| Formula | Space group | System | Theory | Remark | Result | experiment |
|---|---|---|---|---|---|---|
| MnNb4Ru | Pmma | - | r²SCAN | - | volume 16.0 Å³/atom | - |
| MnNi2Zr2 | Immm | - | r²SCAN | - | net magnetic moment 0.63 μB/atom | - |
| AgMgScSe3 | Cm | with the lattice vectors of MgAgGaSe3 | r²SCAN | doubtful | hole mass (harmonic mean over directions) 1.169 m_e | - |
| KMnF3 | I4/mcm | +3% uniaxial strain along [001], other dimensions held | HSE | not the ground state | largest spin moment on one atom 4.655 μB | unstrained KMnF3 (Pnma): ordered moment 4.8 μB (for Mn, 10 K, neutron powder diffraction) |
| LiLuNiPb | F-43m | - | LAK | - | volume 18.1 Å³/atom | - |
| ordered Sn0.2Si0.8 | Imm2 | - | sX-LDA | - | theoretical band gap 0.23 eV | - |
| Pd6TiY2 | P6/mmm | with the lattice vectors of Y2TiCu6 | GGA-PBEsol | - | net magnetic moment 0.09 μB/atom | - |
| Al6Ge2Mn | P-62m | with the lattice vectors of MnAl6Si2 | r²SCAN | - | mean distance to the nearest neighbour 2.484 Å; mean distance from the Ge site to its 9 nearest neighbours 2.689 Å | - |
| CdPtSn | F-43m | - | HSE | - | elastic constant C44 28.11 GPa; Poisson's ratio (Hill average) 0.383; longitudinal speed of sound in a polycrystal 3.602 km/s; transverse speed of sound in a polycrystal 1.569 km/s; elastic Debye temperature 189.3 K | - |
| AgBa2O4Sc | P4/mmm | - | GGA-PBEsol | - | volume 17.5 Å³/atom | - |
| SrNiCuSi | R3m | - | GGA-PBEsol | - | formation energy -0.42 eV/atom | - |
| Hf5Cd3 | P4/mmm | - | r²SCAN | - | density of states within about 0.2 eV of the Fermi level 0.602 states/eV per atom | - |
| Ge2Si | I4/mmm | - | GGA-PBEsol | - | formation energy 0.34 eV/atom | - |
| Ir3Ni2Pt | P3m1 | - | PBEsol+DMFT | - | largest lasting moment of a d shell in the paramagnet 0.414 μB; largest instantaneous moment of a d shell 1.064 μB; mass enhancement of the quasiparticles 1.480 | - |
| AsCu3S4 | P-43m | -0.8% (001) biaxial strain | HSE | - | theoretical band gap 0.00 eV | unstrained AsCu3S4 (phase not stated): band gap 1.24 eV (298 K) |
| Cs2LiCrH6 | P-3m1 | spins ferromagnetic | vdW-DF2 | doubtful: it includes the strain energy of another functional's geometry | formation energy -0.47 eV/atom | - |